Calculated properties

Hf3Ge3N8 (P-6) by PET-OMAD-S+D3(BJ) (machine-learned potential) -> formation energy per atom -0.84 eV per atom
Hg3In2S6 (P3m1) by rev-vdW-DF2 -> formation energy per atom -0.35 eV per atom
CdInS2Br (C2/m) by PBE -> formation energy per atom -0.66 eV per atom
LaGeGa (I-4m2) by LDA -> formation energy per atom -0.78 eV per atom
rutile TiO2 (P42/mnm) by LDA (remark: doubtful: it includes the strain energy of another functional's geometry) -> formation energy per atom -3.42 eV per atom; vs experiment: formation enthalpy -943.9 kJ/mol, or -3.261 eV/atom (298 K, CODATA review of thermochemical data)
PtRh4Al5 (P4/m) by r2SCAN (remark: doubtful: it includes the strain energy of another functional's geometry) -> formation energy per atom -1.13 eV per atom
ordered ZrSe1.5S0.5, 2D form by PET-MAD-S 1.6 (machine-learned potential) -> formation energy per atom -1.62 eV per atom
K2MoCl3Br3 (R3m) by MACE-MPA-0 (machine-learned potential) -> formation energy per atom -1.40 eV per atom
Li2VSe2 (Fmm2) by PBEsol -> formation energy per atom -0.73 eV per atom
NiGa2SnO6 (P-6m2) by optB88-vdW -> formation energy per atom -1.40 eV per atom
InGaPSb (R3m) by r2SCAN -> formation energy per atom -0.31 eV per atom
Cu3PS3 (R3c) by PET-OMat-S (machine-learned potential) -> formation energy per atom -0.14 eV per atom
InSe (I4/mcm) by PBEsol -> formation energy per atom -0.41 eV per atom; vs experiment: InSe (phase not stated): formation enthalpy -28.2 kcal/mol, or -0.611 eV/atom (298 K, combustion calorimetry)
Cu2MgHfO4 (P-3m1) by revPBE (remark: doubtful: it includes the strain energy of another functional's geometry) -> formation energy per atom -1.59 eV per atom
rock-salt MgTe, P3221 before optimization by PBEsol -> formation energy per atom -0.82 eV per atom; vs experiment: MgTe (P63mc): formation enthalpy -208 kJ/mol, or -1.08 eV/atom (powder, tabulated experimental enthalpy)
PbHgSe2 (P3m1) by PBE -> formation energy per atom -0.28 eV per atom